DFT results

Within PBE, Li4La2TlIn (R-3m) is found to have an average DOS within approximately ±0.4 eV of the Fermi level of 0.378 states/eV per atom. In experiments on ZnSe0.5Te0.5 (alloy, F-43m), the band gap is 2.12 eV. Zn2SeTe (R3m) was studied in HSE06, where its computed widest band gap in the vicinity of the Fermi level equals 1.592 eV and its computed HOMO-LUMO energy gap ΔE$_{HL}$ equals 1.592 eV. A neutral vacant S site (next to 2 Pt and 1 S) in PtPdSe$_{2}$S$_{2}$ (P$\bar{1}$) (supercell size: 24 atoms) was studied in HSE06@PBE, where its computed widest band gap in the vicinity of the Fermi level equals 0.613 eV and its computed HOMO-LUMO energy gap ΔE$_{HL}$ equals 0.613 eV. The (001) surface of rutile MoO2 (P42/mnm) (6.4 Å film) was studied in PBEsol (remark: doubtful: it includes the strain energy of another functional's geometry), where its surface energy per unit area equals 0.92 J/m^2. Within PBEsol, the Ba$_{2}$SnPbO$_{6}$ (100) surface (I4/m) (5.9 Å thick film) is found to have an electron affinity χ of 4.24 eV. In the lab, BN (P63mc) shows a formation enthalpy of -263.2 kJ/mol, or -1.364 eV/atom (powder, 298.15 K, fluorine bomb calorimetry). Within MACE-MPA-0 (machine-learned potential), w-boron nitride is found to have a ΔE$_{f}$ of -1.25 eV/atom. Within PBEsol, the SnCd$_{2}$Se$_{2}$Te (11$\bar{2}$0) surface (P3m1) (6.3 Å thick film) is found to have a mean nearest-neighbour (NN) spacing of 2.728 Å, a film thickness (nucleus to nucleus) of 4.550 Å and a shortest interatomic distance of 2.656 Å. Within LDA, the (010) surface of TiRuO4 (Cmmm) (10.0 Å film) (remark: doubtful) is found to have a vacuum work function of 6.02 eV. A neutral Sn self-interstitial in ordered Sn$_{0.25}$Si$_{0.25}$Ge$_{0.5}$ (P$\bar{4}$m2) (supercell size: 32 atoms) was studied in PBEsol0, where its computed HOMO-LUMO energy gap ΔE$_{HL}$ equals 0.176 eV. Ti replacing Ta (site 3 of 3) in Ta$_{3}$WMo$_{3}$ (R3m) (-2.25% biaxial strain in the (0001) plane, 1/12 doping) was studied in PBEsol, where its average DOS within approximately ±0.4 eV of the Fermi level equals 0.525 states/eV per atom. A neutral vacant Zn site in Cu$_{7}$Zn (P2/m) (Zn-rich limit, 32-atom supercell) was studied in PBEsol, where its defect formation energy equals 1.25 eV. Within optB88-vdW, a sheet of TiSe2 is found to have a vacuum work function of 5.53 eV. Within PBE, the LaNO$_{4}$ (110) surface (I4$_{1}$/amd) (5.0 Å thick film) is found to have a VBM depth below vacuum of 6.11 eV. the RuCuAl$_{4}$ (100) surface (P4/nmm) (6.2 Å thick film) was studied in PBE, where its surface energy per unit area equals 1.32 J/m^2. The (001) surface of Li (Fm-3m) (15.1 Å film) was studied in revPBE, where its surface energy per unit area equals 0.45 J/m^2. Measurements on CdCl2 (R-3m) find a volume of 24.94 Å³/atom (diffraction). Within PBE+D3(BJ), cadmium(II) chloride (P$\bar{4}$m2) is found to have a volume of 28.7 Å3/atom. A neutral Sc-on-In antisite in Sc3In2N5 (R-3m) (30-atom cell, from the pure elements) was studied in r2SCAN (remark: doubtful: it includes the strain energy of another functional's geometry), where its defect formation energy equals -4.54 eV. the Cu$_{2}$SeBr (11$\bar{2}$0) surface (R3m) (7.7 Å thick film) was studied in PBEsol, where its computed bandgap energy equals 0.00 eV. A nanosheet of ordered WS$_{0.5}$Se$_{1.5}$ (Pmn2$_{1}$) (layer number N = 1) was studied in HSE06@PBE, where its computed minimum direct band gap equals 2.174 eV. In the lab, FeAl (Pm-3m) shows a formation enthalpy of -50 kJ/mol (B2). Within MACE-MPA-0 (machine-learned potential), B2 iron monoaluminide is found to have a ΔE$_{f}$ of -0.32 eV/atom. Within PBE+D3(BJ), a sheet of PtCdSb3 (I4mm) (1 layer) is found to have a ΔE$_{f}$ of 0.19 eV/atom. Experimentally, GaSe (P63mc) has a band gap of 3.5 eV (film, 1 layer, 77 K, scanning tunnelling spectroscopy). A nanosheet of 4H-gallium(II) selenide (4L) was studied in r2SCAN+D3(BJ), where its computed minimum direct band gap equals 1.717 eV. Within PBEsol, ordered Cd$_{0.5}$Hg$_{0.5}$S$_{0.5}$Se$_{0.5}$ (R3m) is found to have a cell length a of 4.234 Å and a c lattice constant of 20.75 Å. Within PBE0@PBE, the GaAl$_{2}$As$_{3}$ (11$\bar{2}$0) surface (P3m1) (4.0 Å thick film) is found to have an electron affinity χ of 3.05 eV. Within LDA, Bi replacing Hf in ordered Ti$_{0.5}$Hf$_{0.5}$Se$_{2}$ (P$\bar{3}$m1) (1 in every 4 substituted) (remark: doubtful: it includes the strain energy of another functional's geometry) is found to have a substitutional energy of 4.53 eV. Au replacing Ni in NiIn$_{2}$ (I4/mcm) (1 in every 8 substituted) was studied in PBEsol, where its average DOS within approximately ±0.4 eV of the Fermi level equals 0.480 states/eV per atom. the TeSe (110) surface (P4/mmm) (14.3 Å thick film) was studied in PBEsol, where its mean nearest-neighbour (NN) spacing equals 2.829 Å, its film thickness (nucleus to nucleus) equals 11.66 Å and its shortest interatomic distance equals 2.711 Å. Within PBEsol, the CaPd$_{2}$P$_{2}$ (100) surface (I4/mmm) (4.1 Å thick film) is found to have a mean nearest-neighbour (NN) spacing of 2.384 Å, a film thickness (nucleus to nucleus) of 2.207 Å and a shortest interatomic distance of 2.232 Å. Within PBE, the (11-20) surface of AlB2-type CaGa2 (P6/mmm) (4.3 Å film) is found to have a vacuum work function of 3.40 eV. The (0001) surface of FeCo2 (P-3m1) (18.5 Å film) was studied in PW91 (remark: doubtful: it includes the strain energy of another functional's geometry), where its surface energy per unit area equals 2.21 J/m^2. The (11-20) surface of GaAlBAs3 (P3m1) (9.6 Å film) was studied in SCAN, where its VBM depth below vacuum equals 5.22 eV. Within PBEsol, Sn$_{2}$CGe (R3m) is found to have an average DOS within approximately ±0.4 eV of the Fermi level of 0.211 states/eV per atom.